DFT results

We ran PBE on V substituting for Hf in HfTi2MoN4 (P3m1) (1 in 4) and found that its lattice constant a is 2.948 Å, its unit-cell parameter c is 10.70 Å, its average distance from the dopant site to its 6 nearest neighbors is 2.185 Å and its relative change in volume per atom is -1.768 %. We ran r2SCAN on Sb_Si (site 5 of 5) in Si₄C (I4̄m2) (with 6.25% antimony) and found that its lattice constant a is 3.555 Å, its unit-cell parameter c is 25.68 Å, its average distance from the dopant site to its 4 nearest neighbors is 2.491 Å and its relative change in volume per atom is 3.061 %. We ran PBE on O_N in Ga₂NP (P4̄m2) (1 out of 8) and found that its lattice constant a is 3.591 Å, its unit-cell parameter c is 4.999 Å, its average distance from the dopant site to its 4 nearest neighbors is 2.183 Å and its relative change in volume per atom is 0.792 %. Experimentally, ZrO2 (P42/nmc) has a = 3.599, c = 5.159 Å (powder X-ray diffraction). We ran PBE on tetragonal ZrO₂ (remark: doubtful) and found that its lattice constant a is 3.621 Å and its unit-cell parameter c is 5.283 Å. In experiments on BaPt5 (P6/mmm), a = 5.505, c = 4.342 Å (CaCu5 type, quenched high-temperature phase). When BaPt5 (P6/mmm) is calculated with r2SCAN, the lattice constant a is 5.583 Å and the unit-cell parameter c is 4.314 Å. We ran PBEsol on S substituting for Ge (next to 3 Ge and 1 Si) in SiGe (R-3m) (1 in 16) and found that its lattice constant a is 3.938 Å, its unit-cell parameter c is 38.23 Å, its average distance from the dopant site to its 4 nearest neighbors is 2.487 Å and its relative change in volume per atom is -0.315 %. We ran PBE on Al₅Ta (P6₃22) and found that its lattice constant a is 5.009 Å and its unit-cell parameter c is 9.018 Å. We ran PBEsol on Ge_B (site 3 of 5) in B₅AlSb₆ (P3m1) (1 out of 20) and found that its lattice constant a is 3.786 Å, its unit-cell parameter c is 19.12 Å, its average distance from the dopant site to its 4 nearest neighbors is 2.553 Å and its relative change in volume per atom is 2.157 %. When F substituting for O (4-fold site) in BaSnHf2O6 (Pmm2) (8.33% F) is calculated with r2SCAN, the lattice constant a is 4.154 Å, the lattice parameter b is 8.337 Å, the unit-cell parameter c is 4.191 Å, the average distance from the dopant site to its 2 nearest neighbors is 2.219 Å and the relative change in volume per atom is 1.488 %. We ran r2SCAN on La_Ba (next to 3 S and 3 Se) in Ba₃S₂Se (P6̄m2) (with 8.33% lanthanum) and found that its lattice constant a is 4.486 Å, its unit-cell parameter c is 11.50 Å, its average distance from the dopant site to its 6 nearest neighbors is 3.047 Å and its relative change in volume per atom is -2.348 %. When a thin film exposing the (112̄0) face of InN (thickness ≈ 7 Å) is calculated with PBE, the lattice constant a is 5.777 Å, the lattice parameter b is 6.188 Å, the average nearest-neighbor distance ⟨dNN⟩ is 2.123 Å and the thickness t measured between outermost atomic centres is 5.483 Å. Experimentally, C (Fd-3m) has a = 3.566 Å (diamond) and a density of 3.5 g/cm³ (diamond, CVD). We ran PBE on diamond (C) and found that its lattice constant a is 3.572 Å, its calculated density is 3.502 g/cm3, its average nearest-neighbor distance ⟨dNN⟩ is 1.547 Å and its minimum pair distance r_min (H atoms omitted) is 1.547 Å. When Ga substituting for Hg (next to 3 Se and 1 Te) in Hg2SeTe (R3m) (1 in 14) is calculated with PBEsol, the lattice constant a is 4.465 Å, the unit-cell parameter c is 21.93 Å, the average distance from the dopant site to its 4 nearest neighbors is 2.539 Å and the relative change in volume per atom is -0.752 %. We ran r2SCAN on I substituting for Te (site 1 of 4) in Sb4SeSTe4 (P1) (1 in 12) and found that its lattice constant a is 4.273 Å, its lattice parameter b is 7.432 Å, its unit-cell parameter c is 10.94 Å, its average distance from the dopant site to its 3 nearest neighbors is 3.324 Å and its relative change in volume per atom is 2.700 %. When Mg2AsI (R3m) is calculated with PBEsol, the lattice constant a is 4.420 Å, the unit-cell parameter c is 22.13 Å, the calculated density is 3.332 g/cm3, the average nearest-neighbor distance ⟨dNN⟩ is 2.609 Å and the minimum nearest-neighbour distance is 2.470 Å. We ran PBE on In₂Ni (I4/mcm) and found that its lattice constant a is 6.456 Å, its unit-cell parameter c is 5.497 Å, its calculated density is 8.360 g/cm3, its average nearest-neighbor distance ⟨dNN⟩ is 2.751 Å and its minimum nearest-neighbour distance is 2.748 Å. Experiment gives Mn3Ge (P63/mmc) a = 5.36, c = 4.32 Å (hexagonal DO19). We ran PBE on Mn3Ge (P63/mmc) and found that its lattice constant a is 5.163 Å, its unit-cell parameter c is 4.175 Å, its calculated density is 8.183 g/cm3, its average nearest-neighbor distance ⟨dNN⟩ is 2.515 Å and its minimum nearest-neighbour distance is 2.493 Å. We ran PBEsol on Bi₂O₂S (I4/mmm) and found that its lattice constant a is 3.819 Å and its unit-cell parameter c is 11.91 Å. Experimentally, LaTe (Fm-3m) has a = 6.43 Å (NaCl structure, X-ray powder diffraction). We ran r2SCAN on B1 LaTe and found that its lattice constant a is 6.491 Å. We ran PBEsol on Sb_Si in 3R-CaSi₂ (R3̄m) (-1.2% equibiaxial strain parallel to (0001), Sb doping level 3.12%) and found that its lattice constant a is 3.764 Å, its unit-cell parameter c is 15.82 Å, its average distance from the dopant site to its 3 nearest neighbors is 2.586 Å and its relative change in volume per atom is 0.522 %. When GaAg₃ (Pm3̄m) is calculated with r2SCAN, the lattice constant a is 4.079 Å. We ran r2SCAN on Cd3Zn5S8 (P3m1) and found that its lattice constant a is 3.918 Å and its unit-cell parameter c is 26.07 Å. We ran PBEsol on C_N (next to 4 Nb and 2 Ta) in NbTaN₂ (Pmm2) (with 6.25% carbon) and found that its lattice constant a is 2.862 Å, its lattice parameter b is 2.935 Å, its unit-cell parameter c is 5.087 Å, its average distance from the dopant site to its 6 nearest neighbors is 2.215 Å and its relative change in volume per atom is 0.262 %. When Ge_In in delafossite InAgO₂ (R3̄m) (1 out of 7) is calculated with PBEsol, the lattice constant a is 3.240 Å, the unit-cell parameter c is 18.92 Å, the average distance from the dopant site to its 6 nearest neighbors is 1.950 Å and the relative change in volume per atom is -2.056 %.